First-principles data

- B4N2PAs (space group P3m1), +1.5% shear strain between [11-20] and [0001]: DFT (PBEsol) calculated band gap 0.0 eV
- CaAg2 (space group Imma), +3% biaxial strain in the (010) plane, other dimensions held: DFT (PBEsol) calculated band gap 0.0 eV
- Lu2CuO4 (space group Cmce), on the lattice of La2CuO4: DFT (PBEsol) calculated band gap 0.0 eV
- In3Ga2AlN6 (space group Pmm2): HSE06 hybrid DFT calculated band gap 1.6 eV
- gamma′-Ni3Al, +0.8% biaxial strain in the (001) plane: HSE06 hybrid DFT calculated band gap 0.0 eV; vs measured: unstrained Ni3Al (Cu3Au type, Pm-3m): band gap 0 eV (a metal, no gap)
- Be5Ti (space group P6/mmm), on the lattice of Be5Hf: HSE06 hybrid DFT calculated band gap 0.0 eV
- triclinic CaGe2O5, +2% biaxial strain in the (100) plane: TASK calculated band gap 4.1 eV
- GaAl2P2Sb (space group I-4m2), at 1 GPa: HSE06 hybrid DFT calculated band gap 1.6 eV
- Ti3NbPd2 (space group P4/mmm): optB86b-vdW calculated band gap 0.0 eV
- Mg3CdHg2Se6 (space group C2/m): HSE06 hybrid DFT calculated band gap 1.8 eV
- BaSr2Bi2 (space group P-3m1): HSE06 hybrid DFT (remark: doubtful: two programs disagree under PBEsol) calculated band gap 1.3 eV
- NaRuF6 (space group R-3): DFT-LDA calculated band gap 1.0 eV
- Ba3SrO4 (space group Pm-3m), +4.5% shear strain between [110] and [001]: HSE06 hybrid DFT calculated band gap 3.4 eV
- In4PAsSb2 (space group I-42m): HSE06 hybrid DFT calculated band gap 0.2 eV
- CuAl3Ga2O8 (space group Imm2): HSE06 hybrid DFT calculated band gap 1.9 eV
- Sc3LiIn3Si2 (space group P-62m): AM05 calculated band gap 0.0 eV
- GdSnC (space group P4/nmm), on the lattice of GdSnO: optB86b-vdW+U calculated band gap 0.0 eV
- HfNbCSn (space group P63mc): DFT-LDA calculated band gap 0.0 eV
- VNO2F6 (space group Cmmm), at 2 GPa: HSE06+D3(BJ) calculated band gap 5.2 eV
- BaMgF4 (space group Cmc21): AM05 calculated band gap 7.2 eV; vs measured: optical gap 9.5 eV (absorption onset from transmission and excitation spectra)
- CuSnBi (space group F-43m): HSE06 hybrid DFT calculated band gap 0.0 eV
- Ti3MoRu4 (space group Pmmm): r2SCAN meta-GGA calculated band gap 0.0 eV
- Zr2PdZn (space group P4/mmm): HSE06 hybrid DFT calculated band gap 0.0 eV
- wolframite-type MgWO4, +1% biaxial strain in the (001) plane: optB88-vdW calculated band gap 3.5 eV; vs measured: unstrained MgWO4 (wolframite, P2/c): band gap 4.06 eV (direct, optical absorption)